Computed values

r2SCAN gives PbGeSi in P-3m1 a cell parameter a of 3.791 Å, a c-axis length of 12.87 Å, a density of 6.385 g/cm^3, an average nearest-neighbor distance of 2.506 Å, a shortest Pb–neighbor distance in the first coordination shell of 2.810 Å and a longest Pb bond length in the first coordination shell of 2.810 Å.
r2SCAN+D3(BJ) gives monoclinic tetrafluorobenzene in No. 14 a cell parameter a of 4.457 Å, a unit-cell parameter b of 10.02 Å, a density of 1.906 g/cm^3, an average nearest-neighbor distance of 1.254 Å, an angle β between the conventional lattice vectors a and c of 107.0 ° and a shortest F–neighbor distance in the first coordination shell of 1.340 Å. Experimentally, it has a = 4.472, b = 10.285, c = 6.342 Å (single crystal, 135 K, single-crystal diffraction, on the paper's own axes).
r2SCAN gives tetragonal ZrPd$_8$ in No. 139 (pressurized to 8 GPa) a cell parameter a of 8.277 Å, a c-axis length of 3.908 Å, a density of 11.69 g/cm^3, an average nearest-neighbor distance of 2.756 Å, a shortest Pd–neighbor distance in the first coordination shell of 2.755 Å and a longest Pd bond length in the first coordination shell of 2.767 Å.
r2SCAN predicts that 4H-elemental silver (-3% strain applied along the [0001] axis) has a cell parameter a of 2.924 Å, a density of 10.42 g/cm^3 and an average transverse strain of 1.151 %. When unstrained Ag (P63/mmc) is measured, a = 2.886, c = 10 Å (diffraction). When unstrained Ag (phase not stated) is measured, the density is 10.5 g/cm³ (293 K, cubic).